Computed values

TmCsTe2 in R-3m; HSE06 (remark: doubtful); theoretical band gap E_g: 1.38 eV
LuInS3 in Cmc21; HSE06+D3(BJ); theoretical band gap E_g: 2.95 eV
Mo4MnGaSe8 in F-43m, (111) biaxial strain, ε = -1%; r2SCAN; theoretical band gap E_g: 0.00 eV
paraelectric lithium tantalate; r2SCAN; theoretical band gap E_g: 3.78 eV [experimental value: LiTaO3 (R3c): band gap 4.64 eV (optical absorption edge)]